Calculated properties

r²SCANh gives lead lanthanum molybdenum oxide (PbLa₃Mo₆O₂₄) (space group P1, triclinic) a theoretical band-gap energy (incl. SOC) of 2.33 eV, a density of 5.17 g/cc and an energy above the lowest-energy combination of other phases of 31 meV/atom. Experimentally, NiNb2O6 (Pbcn) has a volume of 11.16 Å³/atom (diffraction). r²SCAN+U predicts that nickel niobium oxide (NiNb₂O₆) (space group Pbcn, orthorhombic) has a volume of 11.2 Å³ per atom. the study of adsorption in HSE06+D4 (starting from r²SCAN's structures) gives the (112) surface of Mg3ZnO4 (space group I4/mmm) a ΔE_ads of H (HSE06-D4) of -0.10 eV. HSE06, with the vacuum from r²SCAN+rVV10 predicts that the As1 Li1 O6 Te1(0001) surface (space group P312, trigonal) has an ionisation potential at the HSE06 level of 8.75 eV and a depth of the HSE06 conduction band edge below the vacuum level at the most stable surface of 4.02 eV. DFT-r2SCAN predicts that manganese titanium nitride (MnTi₂N₃) (space group I4/mmm, tetragonal) has a shear modulus G of 160 GPa and an E of 393 GPa. DFT-r2SCAN predicts that the (122) face of cobalt gallium antimonide (Co₉Ga₈Sb₂) (space group P-1, triclinic) has a vacuum work function of 4.62 eV. r²SCAN0 predicts that Ba35ZnO36 (space group Cm) has a density of 6.21 g/cc. DFT-r2SCAN gives the Rh-Sn compound RhSn₄ (space group P3₁21, trigonal) a volume of 23.3 Å³ per atom. DFT-r2SCAN predicts that interstitial H in Ti-Ru-Ir-Ga compound TiRuIrGa (space group F-43m, cubic) has a binding energy Eb of one inserted H atom of -1.39 eV, a partial atomic volume of a single added H atom of 4.5 Å³ and a Δμ_tot of the cell upon incorporation of a single H atom of 0.74 Bohr magnetons. Experiment gives ZnSnP2 (I-42d) a formation enthalpy of -86.6 kJ/mol. DFT-r2SCAN gives zinc tin phosphide (ZnSnP₂) (space group P-4m2, tetragonal) a formation energy of -0.27 eV atom⁻¹. DFT-r2SCAN gives the Y-Zr compound YZr₂ (space group P6/mmm, hexagonal) a density of 5.84 g/cc, an energy above the lowest-energy combination of other phases of 91 meV/atom, a cohesive energy of the solid of 5.08 eV atom⁻¹ and a D(EF) of 0.91 per eV per atom. DFT-r2SCAN gives interstitial H in chromium beryllium boride (Cr₄BeB₄) (space group C2/m, monoclinic) a Δμ_tot of the cell upon incorporation of a single H atom of 0.16 Bohr magnetons.